monoclinic V2CoO6 in P2_1/c, no. 14 was studied in r²SCAN+U, where its shear modulus equals 51.5 GPa, its Young's modulus equals 135 GPa, its Poisson ratio equals 0.31, its density equals 4.60 g/cm³, its hydrostatic bulk modulus equals 117 GPa and its universal anisotropy index equals 2.0.
Within r2SCAN meta-GGA, orthorhombic Co5Si in Cmmm, no. 65 is found to have a shear modulus of 74.9 GPa, a Young's modulus of 198 GPa, a Poisson ratio of 0.32, a density of 8.23 g/cm³, a hydrostatic bulk modulus of 182 GPa and a universal anisotropy index of 5.4.
cubic Be13Lu in Fm-3c, no. 226 was studied in r2SCAN meta-GGA, where its shear modulus equals 133 GPa, its Young's modulus equals 288 GPa, its Poisson ratio equals 0.08, its density equals 3.77 g/cm³, its hydrostatic bulk modulus equals 115 GPa and its universal anisotropy index equals 0.06. Measurements on it find a density of 3.681 g/cm³ (X-ray density).
Within r2SCAN meta-GGA, tetragonal IrNbZr2 in P4/mmm, no. 123 is found to have a shear modulus of 34.8 GPa, a Young's modulus of 97.3 GPa, a Poisson ratio of 0.40, a density of 10.4 g/cm³, a hydrostatic bulk modulus of 162 GPa and a universal anisotropy index of 2.0.
Within r2SCAN meta-GGA, tetragonal NiCoSi4 in P4/mmm, no. 123 is found to have a shear modulus of 87.7 GPa, a Young's modulus of 228 GPa, a Poisson ratio of 0.30, a density of 5.03 g/cm³, a hydrostatic bulk modulus of 189 GPa and a universal anisotropy index of 0.75.
Within r²SCAN+U, orthorhombic Pd3NiO6 in Cmmm, no. 65 is found to have a shear modulus of 64.7 GPa, a Young's modulus of 176 GPa, a Poisson ratio of 0.36, a density of 7.21 g/cm³, a hydrostatic bulk modulus of 203 GPa and a universal anisotropy index of 1.6.
Within r²SCAN+U, triclinic InMnO3 in P-1, no. 2 is found to have a shear modulus of 71.2 GPa, a Young's modulus of 187 GPa, a Poisson ratio of 0.31, a density of 6.24 g/cm³, a hydrostatic bulk modulus of 159 GPa and a universal anisotropy index of 0.35.
orthorhombic Mn4Y2Ba2O11 in Cmmm, no. 65 was studied in r²SCAN+U, where its shear modulus equals 82.2 GPa, its Young's modulus equals 209 GPa, its Poisson ratio equals 0.27, its density equals 6.02 g/cm³, its hydrostatic bulk modulus equals 148 GPa and its universal anisotropy index equals 0.44.
monoclinic RhNi2Ag2O6 in C2/m, no. 12 was studied in r²SCAN+U, where its shear modulus equals 27.1 GPa, its Young's modulus equals 75.0 GPa, its Poisson ratio equals 0.38, its density equals 6.36 g/cm³, its hydrostatic bulk modulus equals 103 GPa and its universal anisotropy index equals 15.
beta-brass (CuZn) in Pm-3m was studied in r2SCAN meta-GGA, where its shear modulus equals 40.1 GPa, its Young's modulus equals 110 GPa, its Poisson ratio equals 0.37, its density equals 8.61 g/cm³, its hydrostatic bulk modulus equals 136 GPa and its universal anisotropy index equals 12. Experiment gives it a shear modulus of 36.9 GPa (298 K, Hill average of single-crystal elastic constants, ultrasonic), a Poisson's ratio of 0.356 (298 K, adiabatic, Hill average of single-crystal elastic constants, ultrasonic), a density of 8.32 g/cm³ (zhanghengite, calculated from X-ray cell) and a bulk modulus of 116.2 GPa (from measured elastic constants). Experiment gives CuZn (bcc) a Young's modulus of 98.067 GPa (polycrystal).
Within r2SCAN meta-GGA, tetragonal InCo2Zr2 in P4/mbm, no. 127 is found to have a shear modulus of 61.1 GPa, a Young's modulus of 157 GPa, a Poisson ratio of 0.29, a density of 7.91 g/cm³, a hydrostatic bulk modulus of 122 GPa and a universal anisotropy index of 0.32.
Within r²SCAN+rVV10, hexagonal PbNaAs in P6_3mc, no. 186 is found to have a shear modulus of 14.1 GPa, a Young's modulus of 35.9 GPa, a Poisson ratio of 0.27, a density of 6.05 g/cm³, a hydrostatic bulk modulus of 23.3 GPa and a universal anisotropy index of 1.9.